Simulation summary

Task: estimate the PBEsol result for MnCr₂O₄ (manganese chromite) (I4₁md) (under biaxial strain of +3% in the (100) plane).
Answer: c-axis length 8.434 Å, ρ_calc 4.968 g/cm³, average nearest-neighbour interatomic distance 1.997 Å, d_min(Cr–first shell) 1.984 Å, maximum first-shell bond length around chromium 2.022 Å and out-of-plane strain normal to (100) -2.908 %
In the lab, unstrained MnCr2O4 (phase not stated) shows a density of 4.97 g/cm³ (293 K, cubic).

Task: estimate the rSCAN result for w-boron nitride.
Answer: computed lowest direct bandgap 8.929 eV
Measurements on BN (hexagonal (layered), P63/mmc) find a smallest direct gap of 6.42 eV (film, 300 K, photocurrent excitation spectroscopy).

Q: What does LDA give for SiGe (P6₃mc) (under biaxial strain of -3% in the (0001) plane)?
A: The lowest optical phonon frequency at Γ (imaginary shown as negative) is 53.94 cm-1.

Task: estimate the LDA result for GaAl3As4 (Pm).
Answer: computed band gap 0.89 eV
In experiments on Ga0.25Al0.75As (alloy, F-43m), the band gap is 2.0 eV (300 K, indirect, Schottky barrier photoresponse).

Q: What does LDA give for GeBi₄Te₇ (P3̄m1)?
A: The heat of formation is -0.19 eV/atom.
Experiment gives it a formation enthalpy of -0.165 eV/atom (quantitative DTA).

Task: estimate the PBE+D3(BJ) result for CdZnAsI (P3m1).
Answer: elastic tensor component C33 45.13 GPa, elastic tensor component C44 4.55 GPa and Poisson's ratio from the Hill-averaged bulk and shear moduli 0.328

Q: What does SevenNet-0 (machine-learned potential) give for Hf₄NbC₅ (hafnium niobium carbide) (R3̄m)?
A: The elastic tensor component C44 is 181.6 GPa.

Task: estimate the PET-MAD-S 1.6 (machine-learned potential) result for Pb₅C₄Ge (R3m).
Answer: elastic tensor component C44 24.09 GPa

Task: estimate the LDA result for a two-dimensional (2D) nanosheet of MoO₃ (molybdenum(VI) oxide) (isotropic in-plane strain of -2%).
Answer: electron affinity 7.19 eV

Q: What does PBE give for Li₂ClI (R3̄m) (under biaxial strain of -2.4% in the (101̄0) plane)?
A: The E(ε) − E(0) is 3.184 meV atom⁻¹ and the avg. in-plane stress (+ = tension) is -0.940 GPa.

Q: What does mBJ give for Na₃SbSeS₃ (R3m) (under biaxial strain of -0.75% in the (0001) plane)?
A: The hole conductivity effective mass (directional harmonic mean) is 1.161 mₑ.

Q: What does PBE0@PBE give for YLiOSe (P3m1) (in the YLiOTe lattice)?
A: The computed band gap is 2.74 eV.

Q: What does LAK give for In₄SbAs₃ (P4̄3m) (under biaxial strain of +3% in the (001) plane)?
A: The E(ε) − E(0) is 10.02 meV atom⁻¹ and the avg. in-plane stress (+ = tension) is 1.675 GPa.

Q: What does PBEsol give for CoPtNi4Cu2 (P3m1) (at 2.5 GPa)?
A: The lattice parameter a is 2.540 Å, the c-axis length is 32.49 Å, the ρ_calc is 11.27 g/cm³, the average nearest-neighbour interatomic distance is 2.447 Å, the d_min(Ni–first shell) is 2.398 Å and the maximum first-shell bond length around nickel is 2.644 Å.

Task: estimate the MACE-MPA-0 (machine-learned potential) result for Rb₆GaAlO₆ (rubidium gallium aluminum oxide) (Cm) (under biaxial strain of -2.4% in the (001) plane).
Answer: E(ε) − E(0) 3.159 meV atom⁻¹ and avg. in-plane stress (+ = tension) -0.999 GPa

Q: What does r2SCAN give for W₃MoO₁₂ (tungsten molybdenum oxide) (Cm) (at a pressure of 10 GPa)?
A: The computed lowest direct bandgap is 1.435 eV.

Task: estimate the LDA result for TaNbCo6 (P4/mmm) (remark: doubtful: it includes the strain energy of another functional's geometry).
Answer: heat of formation -0.30 eV/atom

Task: estimate the PBEsol result for SrTi₂ZrO₆ (strontium titanium zirconium oxide) (P4/mmm) (at a pressure of 4 GPa).
Answer: relative volume change -1.940 %

Task: estimate the vdW-DF-cx result for ScCuH₂F₂ (R3m).
Answer: average volume per atom 11.7 Å³ per atom

Task: estimate the PW91 result for Ti2P4Se (P-6m2).
Answer: heat of formation -0.12 eV/atom

Task: estimate the rVV10 result for cubic GeTe (Fm-3m).
Answer: computed lowest direct bandgap 0.556 eV

Q: What does PBE+D3(BJ) give for AuHO (Aem2) (under biaxial strain of -0.8% in the (100) plane)?
A: The E(ε) − E(0) is 0.466 meV atom⁻¹ and the avg. in-plane stress (+ = tension) is -0.482 GPa.

Q: What does PBEsol give for fluorite-type SrCl2 (Fm-3m) (-2% biaxial strain in the (001) plane)?
A: The average volume per atom is 26.7 Å³ per atom.
When unstrained SrCl2 (Fm-3m) is measured, the volume is 28.23 Å³/atom (diffraction).

Q: What does LDA give for NaCuSe (sodium copper selenide) (P4/nmm) (uniaxial strain ε = +1% along [110])?
A: The lowest optical phonon frequency at Γ (imaginary shown as negative) is 57.90 cm-1.

Q: What does SevenNet-0 (machine-learned potential) give for Pd₂Si (palladium silicide) (Fm3̄m)?
A: The lowest optical phonon frequency at Γ (imaginary shown as negative) is 168.0 cm-1.

Q: What does r2SCAN+SOC give for Li2AuIn (F-43m) (at 5 GPa)?
A: The average volume per atom is 15.8 Å³ per atom.
As measured, Li2AuIn (F-43m) at ambient pressure has a volume of 16.90 Å³/atom (diffraction).

Q: What does PBE give for cubic double perovskite BYNO (under biaxial strain of +0.75% in the (001) plane)?
A: The average volume per atom is 15.5 Å³ per atom.
Experiment gives unstrained Ba2YNbO6 (Fm-3m) a volume of 14.99 Å³/atom (diffraction).

Task: estimate the PBE+D3(BJ) result for In₄Te₂SeS (P3m1).
Answer: bulk modulus B_0 28 GPa

Q: What does PBEsol give for cubic BaTiO3 (Pm-3m) (+2% uniaxial strain along [001])?
A: The hole conductivity effective mass (directional harmonic mean) is 1.127 mₑ, the E(ε) − E(0) is 3.815 meV atom⁻¹ and the applied uniaxial stress (σ > 0 for tension) is 4.763 GPa.

Task: estimate the r2SCAN result for SnSiO₄ (Pc) (under biaxial strain of +1% in the (001) plane) (remark: doubtful).
Answer: hole conductivity effective mass (directional harmonic mean) 4.306 mₑ

Task: estimate the r2SCAN+rVV10 result for anti-Ruddlesden–Popper Ca4As2O (I4/mmm).
Answer: bulk modulus B_0 64 GPa

Q: What does PBEsol give for Sr₃Hf₃In₂C₂ (strontium hafnium indium carbide) (P4̄m2)?
A: The DOS within ~0.2 eV of E_F is 0.344 states/eV per atom.